First-principles data

Task: estimate the r²SCAN+rVV10 result for cubic potassium niobate.
Answer: calculated Eg 1.94 eV

As measured, unstrained IrSn4 (I41/acd) has a band gap of 0 eV (a metal, no gap).
Q: What does r²SCAN+SOC give for PtSn4-type IrSn4 (+0.75% biaxial strain in the (001) plane)?
A: The calculated Eg is 0.00 eV.

Q: What does DFT (PBEsol) give for MnAu2 in I4/mmm (+2.4% biaxial strain in the (001) plane, other dimensions held)?
A: The calculated Eg is 0.00 eV.

As measured, MgTe (β, wurtzite, P63mc) at ambient pressure has a band gap of 3.49 eV (direct).
Task: estimate the HSE06@PBE result for wurtzite magnesium telluride (at 1 GPa).
Answer: calculated Eg 3.42 eV

In experiments on unstrained ZrO2 (P21/c), the band gap is 5.5 eV.
Task: estimate the HSE06@PBE result for monoclinic zirconia (-4.5% biaxial strain in the (001) plane).
Answer: calculated Eg 5.95 eV

Q: What does r2SCAN meta-GGA give for RbCoPBr in Cc (remark: doubtful: the gap is so narrow that the bands may be crossed or inverted)?
A: The calculated Eg is 0.05 eV.

Task: estimate the DFT (PBEsol) result for InAlN2O8 in C2.
Answer: calculated Eg 3.10 eV

Q: What does DFT (PBE) give for TaVO5 in I4mm (on the lattice of TaNbO5) (remark: doubtful: the gap is so narrow that the bands may be crossed or inverted)?
A: The calculated Eg is 0.07 eV.